We ran HSE06 on Ni7CuN2 (P4/mmm) (keeping the Mn7CuN2 lattice) and found that its maximum local spin moment is 1.039 Bohr magnetons.

When GdVO4 (I41/amd) (+0.75% biaxial strain parallel to (100)) is calculated with PBEsol, the maximum local spin moment is 6.785 Bohr magnetons, the strain energy per atom is 1.248 meV atom⁻¹ and the mean biaxial stress (tension positive) is 2.269 GPa.

We ran r²SCAN on Co2Ag2Cu3 (I4mm) and found that its maximum local spin moment is 2.067 Bohr magnetons.

We ran LAK on Rb2MoOCl5 (I4mm) (on the lattice of K2MoOCl5) and found that its maximum local spin moment is 0.901 Bohr magnetons.

When InFeB2O6 (R-3) (uud spin arrangement) is calculated with PBEsol, the maximum local spin moment is 4.018 Bohr magnetons and the relative energy ΔE (FM start = 0) is -38.88 meV per Fe atom.

When BaSrCrNbO6 (F-43m) (AFM, alternating (001) planes) is calculated with r²SCAN, the maximum local spin moment is 2.746 Bohr magnetons.

When GdZnAsO (P4/nmm) is calculated with v2-sregTM, the maximum local spin moment is 6.780 Bohr magnetons.

When HfTiVSe6 (Cm) (+1.5% [010] uniaxial strain) is calculated with HSE06+D3(BJ), the maximum local spin moment is 1.741 Bohr magnetons.

When LiCrS2 (C2/m) (under an applied pressure of 6 GPa) is calculated with PBEsol+U, the maximum local spin moment is 2.755 Bohr magnetons. In experiments on LiCrS2 (phase not stated) at ambient pressure, the ordered moment is 2.26 μB (for Cr, 4.2 K).

We ran HSE06 on CrTe2 (Pnnm) ((001) plane strained biaxially by +1%, remaining dimensions unchanged) (remark: not the ground state) and found that its maximum local spin moment is 3.112 Bohr magnetons.

We ran HSE06 on MnCr2O8 (P-3) (120° spin-spiral state) and found that its maximum local spin moment is 2.854 Bohr magnetons and its E − E(FM start) is 6.417 meV per Mn atom.

When C4H16Cl4FeN2 (P21/c) (under an applied pressure of 1 GPa) is calculated with LDA, the maximum local spin moment is 3.270 Bohr magnetons.

We ran LAK on K3FeO4 (I4/mmm) and found that its maximum local spin moment is 3.101 Bohr magnetons.

We ran BLYP on Fe2S3 (P21/m) (remark: doubtful: the result may owe much to the strain of another method's geometry) and found that its maximum local spin moment is 0.381 Bohr magnetons.

When wolframite-type NiMoO4 (under an applied pressure of 5 GPa) is calculated with mTASK, the maximum local spin moment is 1.722 Bohr magnetons. Measurements on NiMoO4 (C2/m) at ambient pressure find an ordered moment of 1.45 μB (for Ni, 1.5 K, neutron powder diffraction).

We ran rev-vdW-DF2 on MnPS3 (C2/m) and found that its maximum local spin moment is 4.156 Bohr magnetons. In experiments on it, the ordered moment is 4.43 μB (for Mn, by neutron diffraction).

We ran HSE06 on SrB2MnO6 (R-3) (120° spin-spiral state) and found that its maximum local spin moment is 2.953 Bohr magnetons and its E − E(FM start) is 6.980 meV per Mn atom.

When RbK2FeF6 (P21/c) is calculated with r²SCAN, the maximum local spin moment is 4.290 Bohr magnetons.

When LuVO3 (Pnma) is calculated with HSE06, the maximum local spin moment is 1.855 Bohr magnetons. Measurements on LuVO3 (Pnma) find an ordered moment of 1.18 μB (distorted perovskite, for V, 4.2 K, neutron diffraction).

When C10H10FeN4O10 (P-1) is calculated with rVV10, the maximum local spin moment is 3.493 Bohr magnetons.

When Sc2MnZrO6 (R3) (keeping the Sc2MnTiO6 lattice) is calculated with HSE06, the maximum local spin moment is 4.537 Bohr magnetons.

We ran OFR2 on Cs2FeH4 (I4/mmm) and found that its maximum local spin moment is 2.054 Bohr magnetons.

When Sr2NiO4 (Fd-3m) is calculated with PBEsol, the maximum local spin moment is 1.986 Bohr magnetons.

We ran r2SCAN+rVV10 on CoNb2O6 (P42/mnm) and found that its maximum local spin moment is 2.626 Bohr magnetons.